DFT results

Q: What does MEAM (force field) give for Mn2Fe5 in R-3m (uniaxially strained by +1.5% along [0001])?
A: The E(ε) − E(0) is 1.551 meV per atom and the uniaxial tensile stress (negative in compression) is 2.798 GPa.

Q: What does LDA (VWN) give for D023 hafnium trialuminide (under biaxial strain of +3% in the (110) plane, other dimensions fixed)?
A: The computed electronic band gap is 0.0 eV.
Experiment gives unstrained HfAl3 (I4/mmm) a band gap of 0 eV (metallic, no gap).

Q: What does r²SCAN+D3(BJ)-ATM give for magnesium metasilicate in C2/m?
A: The average volume per atom is 10 Å^3/atom.
In the lab, MgSiO3 (Pbca) shows a volume of 10.39 Å³/atom (diffraction).

Task: estimate the DFT (LDA) result for ScBi2AlO6 in P-6m2.
Answer: formation energy per atom -2.3 eV atom⁻¹